Calculated properties

* Li2MgGeO4 in Pmn2_1: HSE calculated E_gap 5.85 eV; vs experimental value: band gap 5.47 eV (orthorhombic Pmn2_1, powder, 300 K, diffuse reflectance spectroscopy)
* Tb5Te7 in C2/m: r²SCAN+rVV10 ΔH_f -1.65 eV per atom
* Ga2S3 in Imm2: full matrix elements in PBEsol, on HSE06's bands electron mobility calculated with full electron–phonon matrix elements 190 cm² V⁻¹ s⁻¹
* NaHf3Te6 in P-3m1: optB86b-vdW V/N 28.9 Å³/atom
* weberite Sr2Sb2O7: HSE calculated smallest valence-to-conduction band separation at the same k-point 3.74 eV, ρ 5.90 g cm⁻³, E_compound − E_competing phases -42 meV atom⁻¹
* AuPb in P63/mmc, (10-11) surface: r²SCAN work function 3.87 eV
* Zr5Ti7O24 in Pc: r²SCANh calculated E_gap 4.53 eV
* K2GeTe4 in P2_1/c: r²SCAN V/N 38.5 Å³/atom; vs experimental value: volume 37.42 Å³/atom (diffraction)
* SrCu2GeS4 in P3221: HSE κ_ph at 300 K along the most thermally conductive direction, from the BTE at the HSE06 level 1.38 W/mK
* GdFeO3-type YVO3, gap: own, wavelength: 1280, thickness: 30: r²SCAN with independent particles and r²SCAN's gap spread in the absorption edge across light polarizations 0.28 eV, linear absorption coefficient at a wavelength of 1280 nm 19.29 per μm, theoretical maximum solar cell efficiency for a film 30 nm thick 0.5 %, IPA optical dielectric constant 8.62
* In3Te2 in P-3m1: r²SCAN ΔH_f -0.24 eV per atom
* ZnAl2GeN4 in I-42m: r²SCAN maximum over directions of the r2SCAN lattice thermal conductivity (LTC) at 300 K 81.78 W/mK
* Nd3AlGe3 in Cmcm, spin-orbit: if heavy: r²SCAN phonon-limited resistivity at 300 K along the most conductive direction (r2SCAN, with any spin-orbit correction) 77.91 uOhm cm, r2SCAN electrical resistivity anisotropy ratio (max/min, including any SOC correction) 1.36, electron-phonon resistivity at 77 K in the Ziman approximation 15.37 uOhm cm, d ln ρ_e-ph/dT at T = 300 K (r2SCAN, SOC-corrected where applicable) 0.355 % per K, electron transport relaxation time τ_tr at 300 K (Drude model, r2SCAN, incl. any SOC correction) 7.7 fs, Drude plasma frequency from r2SCAN, SOC-corrected where applicable 2.66 eV
* Ca4Se3 in R-3m: rev-vdW-DF2 ΔH_f -1.76 eV per atom
* (010)-oriented Ba2ThS4 surface in Pbam: r²SCAN+rVV10 surface energy per unit area 0.73 J m⁻²
* Ag2W2O7 in P-1: r²SCAN bulk modulus B 66 GPa